MoWSe₂Te₂ (P6̄m2, #187), +2.25% uniaxial strain along [1-100], other dimensions held by PBE+rVV10L => calculated Eg^dir 0.575 eV
Sn₂Cu₃Ag₃ (Amm2, #38) by SevenNet-0 (machine-learned potential) => frequency of the lowest Γ-point optical mode (negative values denote imaginary frequencies) 33.20 cm-1
Sn₂ZrHfTe₈, sheet by DFT-PBEsol => average nearest-neighbor distance ⟨dNN⟩ 2.880 Å, separation of the outermost nuclei along the surface normal 3.552 Å, unit-cell edge length a 7.828 Å, cell length b 14.25 Å, Te-site bond length averaged over the 3 nearest neighbours 2.918 Å
AlCo₂Cr (Fm3̄m, #225), +1.5% biaxial strain in the (111) plane by DFT-r2SCAN => electronic density of states near the Fermi level (within about 0.2 eV) 0.607 states/eV per atom, average electron speed at the Fermi level 2.091 10⁵ m/s, spin polarization around the Fermi energy 91.61 %, largest local spin magnetic moment μ_spin 1.638 μB
WZrNa₂S₄ (P6̄m2, #187) by PET-OMAD-S (machine-learned potential) => bulk modulus K 68 GPa
Ga₂SeS (P6₃mc, #186), -1.5% biaxial strain in the (0001) plane by r²SCAN+D3(BJ) => electron band mass 0.50 m_0
MgCl₂ (Pnnm, #58) by DFT (LDA) => Debye temperature from elastic constants 366.7 K
Bh PtCo, at 4 GPa by DFT-PBEsol => relative change in volume ΔV/V0 -1.507 %
half-Heusler MnNiSb by DFT (LDA) => formation energy from the elements -0.12 eV/atom
InAlSb₂ (P4̄m2, #115), +1.5% uniaxial strain along [001], other dimensions held by DFT (LDA) => average nearest-neighbor distance ⟨dNN⟩ 2.710 Å, shortest Al–X distance (X in the first shell) 2.682 Å, longest Al bond length in the first coordination shell 2.682 Å
NbTiPb₂O₆ (P4/mmm, #123) by DFT-PBE => electronic density of states near the Fermi level (within about 0.2 eV) 0.254 states/eV per atom, spin polarization around the Fermi energy 2.80 %, largest local spin magnetic moment μ_spin 0.076 μB
Zn₄CdMgS₆ (R3m, #160), -0.5% biaxial strain in the (11-20) plane by DFT (LDA) => electron band mass 0.18 m_0
Mo₂Nb (P3̄m1, #164) by DFT-r2SCAN => V/N 16.9 Å³ per atom
Ga₃InAsSb₃ (R3m, #160) by WC => calculated band gap 0.00 eV
Bi₂Sb₂SeTe₅ (Cm, #8), +4.5% uniaxial strain along [010], other dimensions held by PBE+D3(BJ) => average nearest-neighbor distance ⟨dNN⟩ 3.008 Å, shortest Te–X distance (X in the first shell) 2.963 Å, longest Te bond length in the first coordination shell 3.279 Å
Rb2Pd3MnO6 (R-3m) by PBE+U => V/N 17.5 Å³ per atom
SnSiO4 (P63mc) by DFT (LDA) (remark: doubtful) => direction-averaged hole mass mh (harmonic mean) 2.741 m_0
fcc Fe (Fm-3m) by MACE-MPA-0 (machine-learned potential) (remark: not the ground state) => bulk modulus K 63 GPa [expt.: bulk modulus 127 GPa (fcc, zero-pressure term of linear pressure fit, synchrotron X-ray diffraction)]
Ta₂Ni (Fm3̄m, #225), -0.8% uniaxial strain along [001] by DFT-PBEsol => V/N 17.0 Å³ per atom [expt.: unstrained Ta2Ni (I4/mcm): volume 15.69 Å³/atom (diffraction)]
MnTe (P6₃/mmc, #194), -1% biaxial strain in the (0001) plane by AM05 => V/N 21.2 Å³ per atom [expt.: unstrained MnTe (Fm-3m): volume 26.73 Å³/atom (diffraction)]
hexagonal close-packed La, -1.6% biaxial strain in the (0001) plane by DFT-PBEsol (remark: doubtful) => strain energy per atom 2.590 meV/atom
MoWSe₄ (P6̄m2, #187), +4.5% biaxial strain in the (0001) plane, other dimensions held by GFN1-xTB (tight binding) => strain energy per atom 40.99 meV/atom, half-trace of the in-plane stress tensor (compression negative) 6.939 GPa
NbFePb₂O₆ (P4/mmm, #123) by RPBE (remark: doubtful) => V/N 13.5 Å³ per atom
Ge₇C (P3m1, #156) by DFT-PBEsol (remark: without LO-TO splitting) => highest Γ-point phonon frequency 623 cm-1